Calculated properties

MoWSe2Te2 (P-6m2, hexagonal), As dopant on a Se site (As_Se), site fraction 1/8 by rev-vdW-DF2 -> lattice constant a 3.422 Å, c-axis length 13.38 Å, mean dopant–neighbour distance over the 3 closest atoms 2.559 Å, volume change per atom -1.101 %
V2Hf2GeSi (P4mm, tetragonal) by PBEsol -> lattice constant a 3.640 Å, c-axis length 7.156 Å
chalcopyrite CuGaSe2 (I-42d) by PBE -> lattice constant a 5.688 Å, c-axis length 11.29 Å, theoretical density 5.296 g cm⁻³, mean nearest-neighbour distance 2.446 Å, shortest interatomic distance d_min 2.436 Å [experimental value: a = 5.6 Å (experimental value quoted from Hahn et al.), density 5.56 g/cm³ (chalcopyrite)]
InGa5As6 (Pm), Sn substituting for As (site 3 of 6), 16.7% Sn by PBEsol -> lattice constant a 7.109 Å, b lattice parameter 4.009 Å, c-axis length 10.26 Å, mean dopant–neighbour distance over the 4 closest atoms 2.685 Å, volume change per atom 3.559 %
NbW (Cmmm) by PBEsol -> lattice constant a 3.195 Å, b lattice parameter 4.523 Å, c-axis length 4.537 Å, theoretical density 14.02 g cm⁻³, mean nearest-neighbour distance 2.769 Å, shortest interatomic distance d_min 2.769 Å
ordered Ge0.2Si0.8 (Cm, monoclinic), In dopant on a Ge site (In_Ge) (site 2 of 2), site fraction 1/6 by PBE -> lattice constant a 13.05 Å, b lattice parameter 3.915 Å, c-axis length 9.618 Å, mean dopant–neighbour distance over the 4 closest atoms 2.559 Å, volume change per atom 1.468 %
Pt3SSe5 (R3), Bi substituting for Se (site 2 of 3), 20% Bi by r2SCAN+D3(BJ) -> lattice constant a 6.563 Å, c-axis length 15.20 Å, mean dopant–neighbour distance over the 3 closest atoms 2.725 Å, volume change per atom 1.633 %
Y3SiN4Br (P-43m, cubic), In dopant on an Y site (In_Y), site fraction 1/12 by PBE -> lattice constant a 5.246 Å, mean dopant–neighbour distance over the 6 closest atoms 2.519 Å, volume change per atom -0.009 %